Calculations on scheelite-type AgO$_4$Re with HSE06@PBE yield a calculated smallest direct gap of 3.917 eV.

With HSE06@PBE, we obtain for reidite (O$_4$SiZr) a calculated smallest direct gap of 6.422 eV.

With HSEsol, we obtain for the (11-20) surface of Cd2SSe (P3m1) (8.6 Å film) a calculated smallest direct gap of 2.539 eV.

With r2SCAN+D3(BJ), we obtain for a 2D sheet of Mo$_2$S$_5$Se$_3$W$_2$ (Cm, monoclinic) (N = 2 layers) a calculated smallest direct gap of 1.546 eV.

Calculations on a (11-20)-oriented surface of Ge$_3$Si (P3m1, trigonal) (11.9-Å-thick slab passivated with hydrogen) with HSE yield a calculated smallest direct gap of 1.796 eV.

With HSE06@PBE, we obtain for a (010)-oriented surface of Ge$_2$N$_4$Sn (P2$_1$/m, monoclinic) (4.8 Å thick) a calculated smallest direct gap of 0.975 eV.

Calculations on a thin (100)-oriented layer of GeO$_4$Sn (~10 Å thick ({110} of the parent tetragonal lattice)) with DFT-LDA yield a calculated smallest direct gap of 0.614 eV.

With GLLB-SC, we obtain for NNbO (I4$_1$md, tetragonal) a calculated smallest direct gap of 3.008 eV. In the lab, NNbO (P21/c) shows a band gap of 2.1 eV (film).

Calculations on a 2D sheet of SSeSn (P1, triclinic) (N = 2 layers) with HSE06@PBE yield a calculated smallest direct gap of 1.773 eV.

Calculations on a (10-10)-oriented surface of 4H-CSi (5.4-Å-thick slab passivated with hydrogen) with HSE06@PBE yield a calculated smallest direct gap of 4.202 eV. As measured, bulk CSi (3C, F-43m) has a smallest direct gap of 5.8 eV (X5v-X1c critical point transition, assigned with band calculation, reflectivity).

With GGA-PBE, we obtain for a (111)-oriented surface of ceria (CeO$_2$) (9.3 Å thick) a calculated smallest direct gap of 1.837 eV. Measurements on bulk CeO2 (fluorite, Fm-3m) find a smallest direct gap of 3.37 eV (powder, diffuse reflectance).

With PBE+SOC, we obtain for AsGa$_3$P$_2$ (Imm2, orthorhombic) a calculated smallest direct gap of 1.386 eV.